Simulation summary

r2SCAN+D3(BJ) predicts that Mg₃S₂Se (space group #71) has an E_f of -1.7 eV atom⁻¹.
r²SCAN gives vacancy-ordered double perovskite Cs2GeCl6 (space group Fm-3m) an atomic volume of 31 A^3/atom. Experiment gives Cs2GeCl6 (Fm-3m) a volume of 29.56 Å³/atom (diffraction).
GGA-PBEsol predicts that VMo (space group #227) has an E_f of -0.1 eV atom⁻¹.
DFT-LDA gives TaRu₄Al₃ (space group #47) an atomic volume of 14 A^3/atom.